Calculated properties

PtRu (P-6m2) by DFT (r2SCAN) → ΔE_f 0.1 eV/atom
TaGe2 (P6222) by PET-OMAD-S (machine-learned potential) → cell volume per atom 16 Å3/atom; vs experiment: volume = 15.79 Å³/atom (diffraction)